formula	space group	system	functional	result	observed
thortveitite-type Sc2Ge2O7	C2/m	at 9 GPa	r2SCAN50	calculated minimum vertical band gap 10.10 eV; median of the energy distribution of optical transitions 15.02 eV	-
C4H9NO4Se	Pc	at 2 GPa	PBEsol+D3	calculated minimum vertical band gap 3.860 eV	-
C12O12Ru4S4	#217	-	DD-r2SCANH	calculated minimum vertical band gap 4.763 eV	-
dilithium oxide (Li2O)	#136	-	HSE06	calculated minimum vertical band gap 5.187 eV	-
HgMg7S6Se2	P3m1	-	HSE06	calculated minimum vertical band gap 2.393 eV; m_h* (harmonic average over directions) 0.543 m₀	-
B2 calcium monoselenide	-	-	HSE06	calculated minimum vertical band gap 1.573 eV; m_h* (harmonic average over directions) 0.318 m₀	CaSe (Fm-3m): smallest direct gap = 4.9 eV (at an unstated temperature)
Ga2Hg3O6	#167	-	HSEsol	calculated minimum vertical band gap 3.213 eV	-
Pb5Se4Te	#156	-	MVS	calculated minimum vertical band gap 1.299 eV	-
α-B	R-3m	-	r2SCAN	calculated minimum vertical band gap 2.034 eV	B (amorphous): smallest direct gap = 1.38 eV (film, from spectral dependence of imaginary permittivity, optical constants)
ZnWO4	P2/c	-	HSE06	calculated minimum vertical band gap 4.489 eV	-
Hg2Sn4S3Te3	#6	at 1 GPa	r2SCAN	calculated minimum vertical band gap 0.787 eV	-
indium pyrosilicate (In2Si2O7)	#14	-	DD-r2SCANH	calculated minimum vertical band gap 6.236 eV	-
brownmillerite In2Sr2O5	-	-1.6% biaxial strain in the (100) plane	PBE0	calculated minimum vertical band gap 2.949 eV	-
carbon dioxide phase III	-	+2.25% biaxial strain in the (010) plane, other dimensions held	DD-RSH-CAM	calculated minimum vertical band gap 12.95 eV	-
CaGe2O5	P-1	-	optB86b-vdW	calculated minimum vertical band gap 2.869 eV	-
C6H4N2O4	P21/c	at 3 GPa	HISS	calculated minimum vertical band gap 3.521 eV	-
SbF3	Ama2	-	HSE06+D3(BJ)	calculated minimum vertical band gap 5.978 eV	-
ZnHg2Cd2Se5	#119	+2% uniaxial strain along [001]	HSE06	calculated minimum vertical band gap 0.740 eV; strain energy 1.036 meV per atom; longitudinal stress in uniaxial tension (+) or compression (−) 0.632 GPa	-
Cd4HgSe2Te3	#160	on the lattice of HgZn4Se2Te3	r2SCAN	calculated minimum vertical band gap 0.610 eV	-
tungsten(IV) selenide (WSe2)	#187	at 2 GPa	evGW@r2SCAN	calculated minimum vertical band gap 2.403 eV	WSe2 (2H, P63/mmc) at ambient pressure: smallest direct gap = 1.78 eV (single crystal, 117 K, A exciton series limit, n = 2 to 5, thickness above 200 nm, exciton absorption series)
C14H12O8S4	P-1	-	rVV10	calculated minimum vertical band gap 0.748 eV	-
Y4CaSrO8	#216	-2.4% biaxial strain in the (001) plane, other dimensions held	mBJ	calculated minimum vertical band gap 5.743 eV	-
hexagonal strontium nickelate	-	at 9 GPa	revM06	calculated minimum vertical band gap 5.060 eV; median of the energy distribution of optical transitions 7.869 eV	-
Cu2NaKTeSe	#164	+5.4% shear strain between [11-20] and [1-100]	HSEsol	calculated minimum vertical band gap 0.531 eV	-